compound; space group; functional; cell volume per atom [Å3/atom]; observed
trigonal As2 Ga2 In1 P1; P3m1, trigonal; PET-OMat-S (machine-learned potential); 24.7; -
tetragonal germanium (Ge); I4/mmm, tetragonal; MACE-MPA-0+D3(BJ) (machine-learned potential); 24.4; Ge (Fd-3m): volume = 22.63 Å³/atom (diffraction)